compound & space group & system & functional & remark & magnetization M [μB/atom] & observed \\
\hline
CNTiV & P3m1, trigonal & - & DFT (PBEsol) & - & 0.15 & - \\
Cs$_3$F$_9$FeMn$_2$ & P6$_3$/mmc, hexagonal & - & r2SCAN meta-GGA & - & 0.00 & - \\
Fe2Co3Ni3 & Pmmm & +2.4% uniaxial strain along [100] & DFT (PBE) & - & 1.50 & - \\
Ba2RuSnO6 & Fm-3m & - & DFT (PBE) & - & 0.21 & - \\
MnO$_8$SnTa$_2$ & C2/m, monoclinic & (100) plane strained biaxially by +1.6% & DFT (PBE) & - & 0.42 & - \\
Ba$_3$Fe$_2$O$_5$ & Immm, orthorhombic & - & r2SCAN meta-GGA & - & 0.00 & - \\
K$_2$LiO$_6$Os$_2$ & R-3, rhombohedral & ε_[0001] = -1.6%, uniaxial & DFT (PBE) & - & 0.09 & - \\
NiPS3 & C2/m & +1.2% uniaxial strain along [010] & PBE+D3(BJ) & not the ground state & 0.39 & - \\
BaMn2Sb2 & I4/mmm & on the lattice of BaMn2As2 & HSE06 hybrid DFT & - & 0.00 & - \\
V2SnPbH2 & Pmm2 & - & PW91 & - & 0.42 & - \\
NbO$_4$V & Pc, monoclinic & (001) plane strained biaxially by +0.8% & DFT (PBEsol) & - & 0.33 & - \\
CoGa & R-3m, rhombohedral & - & DFT (PBE) & - & 0.37 & - \\
O$_6$RuSnSr$_2$ & I4/m, tetragonal & - & DFT (PBE) & - & 0.20 & - \\
Co$_7$Mn & Cmm2, orthorhombic & ε_[100] = +2%, uniaxial & r2SCAN meta-GGA & - & 1.96 & - \\
CoFePt$_2$ & Fm-3m, cubic & - & r2SCAN meta-GGA & not the ground state & 1.51 & - \\
CoFeNiPd & Pmmm, orthorhombic & (100) plane strained biaxially by +1.5% & DFT (PBEsol) & - & 1.38 & unstrained CoFeNiPd (alloy, Fm-3m): saturation moment per atom = 1.453 μB (50 K, isothermal magnetization) \\
CrAsS4 & - & sheet, +2.25% biaxial strain in its plane & r2SCAN meta-GGA & not the ground state & 0.50 & - \\
VMoSSeTe2 & P3m1 & at 1.5 GPa & WC & - & 0.12 & - \\
Cd$_2$CuMn & P4/mmm, tetragonal & (001) plane strained biaxially by -1.2% & DFT-LDA & - & 0.97 & - \\
InMn$_2$O$_6$Sc & P-3m1, trigonal & (0001) plane strained biaxially by -1.2% & DFT-LDA & - & 0.74 & - \\
Ca$_2$MnO$_6$Pb & I4/m, tetragonal & - & DFT (PBEsol) & - & 0.30 & - \\
HfSe$_6$SnV & P3m1, trigonal & - & rev-vdW-DF2 & - & 0.12 & - \\
B2 CoFe & Pm-3m, cubic & under 3 GPa & DFT-LDA & - & 2.12 & CoFe (Pm-3m) at ambient pressure: saturation moment per atom = 2.5 μB (0 K) \\
Mn$_3$O$_8$V & R-3m, rhombohedral & ε_[11-20] = +1.5%, uniaxial & PBE+D3(BJ) & - & 0.83 & - \\
AuCr$_2$FeO$_4$ & C2/m, monoclinic & - & DFT (PBE) & - & 1.12 & - \\
HfO$_8$TaTi$_2$ & Imm2, orthorhombic & with the lattice vectors of HfTi$_2$VO$_8$ & r²SCAN+rVV10 & - & 0.08 & - \\
MnO & R-3m, rhombohedral & ε_[11-20] = +2%, uniaxial & SCAN & - & 0.00 & - \\
CoFeNiPt & Pmmm, orthorhombic & ε = +1.6% along [001], all other strain components zero & DFT (PBE) & - & 1.39 & unstrained CoFeNiPt (alloy, Fm-3m): saturation moment per atom = 1.452 μB (50 K, isothermal magnetization) \\
O$_4$TiV & Pmn2$_1$, orthorhombic & (001) plane strained biaxially by +0.5% & DFT (PBE) & - & 0.17 & - \\
CaF$_{12}$K$_4$Ni$_3$ & Cmmm, orthorhombic & - & PBE+U & - & 0.10 & - \\
Fe$_6$Ge$_6$Zr & P6/mmm, hexagonal & +4.5% [1-100]/[11-20] shear strain & DFT (PBE) & - & 0.85 & - \\
K2ReF4Cl2 & P4/mmm & - & vdW-DF-cx & - & 0.37 & - \\